YNi3 (R-3m): calculated and measured properties

Net moment
- calculated, SCAN: 0.168 μB/atom
- calculated, PBE: 0.083 μB/atom
- calculated, WC: 0.061 μB/atom
- calculated, PBEsol: 0.024 μB/atom
- calculated, r²SCAN: 0.165 μB/atom
- calculated, LDA: 0.04 μB/atom
- experiment: 0.03 μB (saturation moment per atom, magnetic measurement)
- experiment: 0.04 μB (saturation moment per atom)

Lattice constant a
- calculated, r²SCAN: 4.931 Å
- experiment: 4.978 Å (polycrystal, powder XRD)

Volume
- calculated, SevenNet-l3i5 (machine-learned potential): 14.44 Å³/atom
- calculated, PBEsol: 13.81 Å³/atom
- calculated, PBE: 14.51 Å³/atom
- calculated, r²SCAN: 14.12 Å³/atom
- experiment: 14.57 Å³/atom (diffraction)